Simulation summary

M-Nb2O5 in I4/mmm, -2% uniaxial strain along [110]; DFT-HSE06; average volume per atom 13.9 A^3/atom; vs experimental value: unstrained Nb2O5 (I4/mmm): volume 14.29 Å³/atom (diffraction)
MoPt5 in P-62m, hexagonal; EAM (force field); average volume per atom 15.4 A^3/atom
ScAl3N4 in R3m, rhombohedral, -0.75% equibiaxial strain in (11-20); DFT-r2SCAN; average volume per atom 11.3 A^3/atom
Y6In3O2 in I4/mmm; DFT-r2SCAN; average volume per atom 24.6 A^3/atom
Cu2TeI6 in R-3, rhombohedral; r²SCAN+D3(BJ); average volume per atom 35.4 A^3/atom
Co2Pd2SbAs in P4mm; DFT-PBEsol; average volume per atom 14.5 A^3/atom
CdGeTe in P3m1, trigonal; DFT (LDA); average volume per atom 23.9 A^3/atom
Ta3Sb4 in I4/mmm, tetragonal; DFT-PBEsol; average volume per atom 20.4 A^3/atom
Sr3Al in P4/mmm; DFT-HSE06; average volume per atom 43.2 A^3/atom
H4NiO2Br2 in C2/m, monoclinic; DFT-r2SCAN; average volume per atom 13.5 A^3/atom
Ir3Pt2Al5 in P4/mmm, -2% biaxial strain in the (001) plane; DFT-PBEsol; average volume per atom 13.6 A^3/atom
HfAlGe in Cmcm, orthorhombic, -0.75% equibiaxial strain in (001); PET-OMat-S (machine-learned potential); average volume per atom 17.9 A^3/atom
BeMnS2 in I-42d, at 4.5 GPa; DFT-PBEsol; average volume per atom 15.7 A^3/atom
Y3Co2Sn3 in C2/m, -1.5% biaxial strain in the (001) plane; DFT-r2SCAN; average volume per atom 21.8 A^3/atom
Sr4MgZn3 in Cmmm, orthorhombic; PET-OMAD-S (machine-learned potential); average volume per atom 29.4 A^3/atom
Mg2Zn5S7 in R3m; PBEsol+D3(BJ); average volume per atom 20.0 A^3/atom